Calculated properties

compound	space group	system	method	remark	calculated energy gap [eV]	lab value
Cr2BiTe6	P-31m	no spin	DFT-LDA	-	0.00	-
beta-acetonitrile (C2H3N)	-	at 2 GPa	GW (G0W0@HSE06)	-	10.50	-
ScLaSe3	P2_1/m	-	HSE06 hybrid DFT	-	1.67	-
rhombohedral UCdO4	-	+4.5% biaxial strain in the (0001) plane	GGA-PBEsol	-	1.95	-
beta-O	R-3m	-	HSE12	-	5.36	-
Ba6Au3Sb2As	C2/m	Immm order	HISS	doubtful: the k-points may have missed a band edge, or a crossing of bands	1.04	-
Y2O2Te	I4/mmm	-	HISS	-	1.90	-
CuAl2PSe2	I-4m2	on the lattice of CuAl2PTe2	r2SCAN meta-GGA	-	0.81	-
CaReF6	R-3m	-	HSE06 hybrid DFT	-	4.06	-
KHg2F5	Immm	-	DSH	-	5.22	-
ordered Sc0.2In0.6Al0.2N	Imm2	+3% biaxial strain in the (001) plane, other dimensions held	HSE06 hybrid DFT	-	1.36	-
PdCo2PtGe2	P3m1	-	HSE12s	-	0.00	-
RbKNaAs	P6_3mc	-	HSEsol	-	0.64	-
Ti2Sn	P6_3/mmc	-	rMS-RPBEl	-	0.00	-
Cd6OTe5	P3m1	-	r2SCAN50	-	3.04	-
Li2YbLuF8	I-4	-	HSE06 hybrid DFT	4f levels left out	10.20	-
CrPd5Te	P4/mmm	at 4 GPa	GGA-PBEsol	-	0.00	-
TaS2	R-3m	at 2 GPa	r2SCAN+D3(BJ)	-	0.00	-
Nb3SbO8F4	Pmm2	-	TASK	-	3.03	-
ordered PbMg0.5Zn0.5S2	Pmm2	-	MS2	-	0.83	-
ScGaNb2O8	P-1	+4.5% biaxial strain in the (010) plane	r2SCAN0	-	5.39	-
NiAs-type BeTe	-	at 10 GPa	HSE03	-	0.00	BeTe (F-43m) at ambient pressure: band gap 2.8 eV
TaTi	P4/nmm	-3% biaxial strain in the (100) plane	PBEsol+DMFT	-	0.00	-
RuGa2	Fddd	-0.5% biaxial strain in the (001) plane	HSE06 hybrid DFT	-	0.57	unstrained RuGa2 (Fddd): band gap 0.36 eV (polycrystal, 95% dense, Arrhenius fit of resistivity above 500 K)